DFT results

When Cs₂NaTlF₆ [Fm3̄m, #225] is calculated with DFT (r2SCAN), the static ε_r is 7.
We ran r2SCAN+rVV10 on palladium diselenide [P2₁/c, #14] (for T = 300 K) and found that its phonon frequency at which cumulative κ_lat reaches 50% of the total is 45 cm-1 and its phonon frequency at which cumulative κ_lat reaches 90% of the total is 157 cm-1.
When BaPdSe₂ [Cmcm, #63] is calculated with r2SCAN+rVV10 (remark: may be too low, without LO-TO splitting), the highest lattice vibrational frequency is 264 cm-1.
Measurements on SbTeI (C2/m) find a formation enthalpy of -55.9 kJ/mol (at 298 K, by electromotive force measurements). Measurements on SbTeI (Pnma) find a density of 5.96 g/cm³ (298 K, X-ray). We ran r2SCAN+rVV10 on SbTeI [C2/m] and found that its E_above_hull is 0.0 meV atom⁻¹, its cohesive energy of the solid is 2.51 eV per atom, its mass density is 5.83 g/cm3 and its formation energy per atom including spin-orbit coupling is -0.249 eV per atom.